Computed values

crystal  space group  functional  volume [Å³/atom]  expt.
Ti2Pd3  C2/m  PBEsol  14.9  Ti2Pd3 (Cmcm): volume 15.33 Å³/atom (diffraction)